DFT results

Ag2TeS3 in Cc / DFT (r2SCAN) / electronic permittivity: 8.95
Na5PS4Br2 in Amm2 / DFT (r2SCAN) / electronic permittivity: 3.17
K2TiO3 (potassium metatitanate) in Cmcm / hybrid DFT (HSE06) / electronic permittivity: 2.95 / lowest optical vibration at Γ: 46 cm⁻¹ / highest vibration at Γ, with the longitudinal shift: 876 cm⁻¹
K3SbS4 (potassium tetrathioantimonate) in Cmc2_1 / DFT (r2SCAN) / electronic permittivity: 3.60 / lowest optical vibration at Γ: 16 cm⁻¹ / highest vibration at Γ, with the longitudinal shift: 389 cm⁻¹ / mean frequency of the polar vibrations: 91 cm⁻¹
FeSeS in P2_13 / DFT (r2SCAN) / electronic permittivity: 16.52 / lowest optical vibration at Γ: 173 cm⁻¹ / highest vibration at Γ, with the longitudinal shift: 407 cm⁻¹ / mean frequency of the polar vibrations: 319 cm⁻¹
potassium chlorate(V) phase I / hybrid DFT (HSE06) / electronic permittivity: 2.10 / lowest optical vibration at Γ: 54 cm⁻¹ / highest vibration at Γ, with the longitudinal shift: 1091 cm⁻¹
Ba2SrI6 in I4/mmm / DFT (r2SCAN) / electronic permittivity: 3.62
CaZnSi in F-43m / hybrid DFT (HSE06) / electronic permittivity: 13.13 / lowest optical vibration at Γ: 157 cm⁻¹ / highest vibration at Γ, with the longitudinal shift: 335 cm⁻¹
KSeCN (potassium selenocyanate) in P2_1/c / DFT (r2SCAN) / electronic permittivity: 2.80
PaReO6 in R-3 / DFT (r2SCAN) / electronic permittivity: 5.95 / lowest optical vibration: 78 cm⁻¹ / highest vibration at Γ, with the longitudinal shift: 960 cm⁻¹ / width of negative permittivity between 770 and 1250 cm⁻¹: 89 cm⁻¹
Ba3W2O9 in R-3m / DFT (r2SCAN) / electronic permittivity: 4.49 / lowest optical vibration at Γ: -73 cm⁻¹ / highest vibration at Γ, with the longitudinal shift: 882 cm⁻¹
Na2O2 (disodium peroxide) in P-62m / DFT (r2SCAN) / electronic permittivity: 2.36 / lowest optical vibration at Γ: 163 cm⁻¹ / highest vibration at Γ, with the longitudinal shift: 861 cm⁻¹ / mean frequency of the polar vibrations: 254 cm⁻¹
Cu2GaAlSe2S2 in C2 / DFT (r2SCAN) / electronic permittivity: 7.33 / lowest optical vibration at Γ: 67 cm⁻¹ / highest vibration at Γ, with the longitudinal shift: 441 cm⁻¹ / mean frequency of the polar vibrations: 235 cm⁻¹
perovskite calcium metaplumbate / DFT (r2SCAN) / electronic permittivity: 5.42 / lowest optical vibration at Γ: -14 cm⁻¹ / highest vibration at Γ, with the longitudinal shift: 622 cm⁻¹
LiBeSb in P6_3mc / DFT (r2SCAN) / electronic permittivity: 11.72 / lowest optical vibration at Γ: 96 cm⁻¹ / highest vibration at Γ, with the longitudinal shift: 460 cm⁻¹ / mean frequency of the polar vibrations: 257 cm⁻¹
matlockite-type strontium chloride fluoride / DFT (r2SCAN) / electronic permittivity: 2.76 / lowest optical vibration: 107 cm⁻¹ / top vibration frequency: 376 cm⁻¹ [measured: electronic permittivity 2.645 (along c)]
Ba3Sn6As4S15 in R3m / DFT (r2SCAN) / electronic permittivity: 7.77
monoclinic RbTaO3 in C2/m / DFT (r2SCAN) / electronic permittivity: 3.47 / lowest optical vibration at Γ: 44 cm⁻¹ / highest vibration at Γ, with the longitudinal shift: 881 cm⁻¹ / mean frequency of the polar vibrations: 129 cm⁻¹
CaInF3 in R3m / DFT (r2SCAN) / electronic permittivity: 3.07 / lowest optical vibration at Γ: 100 cm⁻¹ / highest vibration at Γ, with the longitudinal shift: 437 cm⁻¹ / mean frequency of the polar vibrations: 153 cm⁻¹
Li2ZrF6 (dilithium hexafluorozirconate) in P-31m / DFT (r2SCAN) / electronic permittivity: 2.27 / lowest optical vibration: 165 cm⁻¹ / highest vibration at Γ, with the longitudinal shift: 634 cm⁻¹ / frequency of Li in step with its own copies: 368 cm⁻¹
SbS2 in C2/m / DFT (r2SCAN) / electronic permittivity: 9.24
InS (indium(II) sulfide) in R-3m / DFT (r2SCAN) / electronic permittivity: 11.09 / lowest optical vibration at Γ: -32 cm⁻¹ / highest vibration at Γ, with the longitudinal shift: 268 cm⁻¹ / mean Born charge of In: 3.42 e / largest principal refractive index: 3.71
Nd2Ti2O7 (neodymium dititanate) in P-1 / DFT (r2SCAN) / electronic permittivity: 5.18 / lowest optical vibration at Γ: 50 cm⁻¹ / highest vibration at Γ, with the longitudinal shift: 814 cm⁻¹ / mean frequency of the polar vibrations: 113 cm⁻¹
BaZnF4 (barium zinc fluoride) in I4_1/a / DFT (r2SCAN) / electronic permittivity: 2.25 / lowest optical vibration at Γ: 48 cm⁻¹ / highest vibration at Γ, with the longitudinal shift: 498 cm⁻¹